First-principles data

rhombohedral WO3 (R3c); r2SCAN+U; density 7.23 g/cm³; signed distance to the hull of all other phases (positive above) -56 meV atom⁻¹; vs measured: WO3 (monoclinic, P21/c): density 7.2 g/cm³
monoclinic NaBiS2 (C2/m); r2SCAN+rVV10; density 5.30 g/cm³; signed distance to the hull of all other phases (positive above) 11 meV atom⁻¹; cohesion energy 3.34 eV atom⁻¹
Sr5Nb4O15 (P-3c1); r²SCAN; density 5.45 g/cm³; signed distance to the hull of all other phases (positive above) -20 meV atom⁻¹; cohesion energy 6.44 eV atom⁻¹; vs measured: Sr5Nb4O15 (phase not stated): density 5.49 g/cm³ (from XRD lattice parameters)
KTiW3Si8N16 (P63/mmc); r²SCAN; density 5.14 g/cm³; signed distance to the hull of all other phases (positive above) 15 meV atom⁻¹; cohesion energy 6.10 eV atom⁻¹; N(EF) 0.14 per eV per atom
La2O3 (C2/m); r²SCAN; density 5.92 g/cm³; signed distance to the hull of all other phases (positive above) 91 meV atom⁻¹; cohesion energy 6.87 eV atom⁻¹; vs measured: La2O3 (P-3m1): density 6.58 g/cm³, cohesive energy 7.03 eV per atom (with the zero-point motion left in, extrapolated to 0 K, from enthalpies of formation and atomisation)
tetragonal Ti4SiSb2 (I4/mcm); r²SCAN; density 5.91 g/cm³; signed distance to the hull of all other phases (positive above) -1 meV atom⁻¹; cohesion energy 4.76 eV atom⁻¹; N(EF) 0.82 per eV per atom
orthorhombic AgPSe (Pnma); r²SCAN; density 5.29 g/cm³; signed distance to the hull of all other phases (positive above) 62 meV atom⁻¹; cohesion energy 3.01 eV atom⁻¹; N(EF) 0.14 per eV per atom
rhombohedral MgIn4Te4 (R-3m); GGA-PBEsol; density 6.21 g/cm³; signed distance to the hull of all other phases (positive above) 29 meV atom⁻¹; N(EF) 0.28 per eV per atom